DFT (PBEsol) run on InTe (I4/mcm) (remark: without LO-TO splitting) finished: highest zone-center phonon frequency = 181 cm⁻¹
DFT (PBE) run on β-Si3N4, +1.2% uniaxial deformation along [1-100] (remark: without LO-TO splitting) finished: highest zone-center phonon frequency = 1022 cm⁻¹ [observed: unstrained Si3N4 (P63/m): highest zone-centre phonon 1047 cm⁻¹ (Raman)]